Formula  Space group  System  Method  Volume [Å3/atom]  expt.
Mg2CaP2  P-3m1, trigonal  -  GGA-PBEsol  21  -
γ-AlTi  P4/mmm, tetragonal  +3% isotropic strain within the (001) plane  GGA-PBEsol  16  -
B2 PdCu  Pm-3m  -  GGA-PBE  14  volume 13.34 Å³/atom (diffraction)
AlCu  P6_3/mmc, hexagonal  -  PET-OMat-S (machine-learned potential)  14  AlCu (C2/m): volume 14.03 Å³/atom (diffraction)
SrMg2As2  P-3m1  -  PBEsol+D3(BJ)  24  -
AlNaGe  P4/nmm, tetragonal  -  r²SCAN  21  volume 21.46 Å³/atom (diffraction)
Al2GaP3  I-4m2, tetragonal  -  GFN1-xTB (tight binding)  22  -
SnAuMg  P6_3mc, hexagonal  -  GGA-PBEsol  22  SnAuMg (F-43m): volume 21.95 Å³/atom (diffraction)
Al2GaN3  P3m1, trigonal  -3% isotropic strain within the (0001) plane  rSCAN  10  -
CsCl-type LaAg  Pm-3m  -  rSCAN  28  volume 26.58 Å³/atom (diffraction)
rock salt LiF  -  -  SCAN  8  volume 8.17 Å³/atom (diffraction)
zinc blende ZnO  -  +3% isotropic strain within the (111) plane  RPBE  13  unstrained ZnO (P63mc): volume 11.90 Å³/atom (293 K, diffraction)
vacancy-ordered double perovskite Rb2SnCl6  Fm-3m  -  r²SCAN  29  volume 28.94 Å³/atom (diffraction)
rock salt CaO  -  -  WC  14  volume 13.95 Å³/atom (298 K, diffraction)
elpasolite AgCs2SbCl6  -  P = 6 GPa  GGA-PBE  27  AgCs2SbCl6 (Fm-3m) at ambient pressure: volume 30.32 Å³/atom (213 K, diffraction)
hcp Re  -  -  LDA  14  volume 14.71 Å³/atom (diffraction)
K4HI3  Pm-3m, cubic  -  PET-OMAD-S (machine-learned potential)  40  -
α-Ta2C  P-3m1  -  MACE-MPA-0 (machine-learned potential)  14  volume 13.77 Å³/atom (293 K, diffraction)
face-centered cubic Ag  -  -  r²SCAN  17  volume 17.06 Å³/atom (diffraction)
TlBiTe2  C2/m  -  GGA-PBE  36  -
MoTaN2  P-6m2, hexagonal  -  PET-OMAD-S (machine-learned potential)  10  -
GeP3  R-3m, rhombohedral  -  PBE+rVV10L  18  volume 17.81 Å³/atom (diffraction)
CsK2P  Fm-3m  -  PET-MAD-S 1.6+D3(BJ) (machine-learned potential)  32  -
Pb  Fm-3m  -  GGA-PBEsol  30  volume 30.33 Å³/atom (diffraction)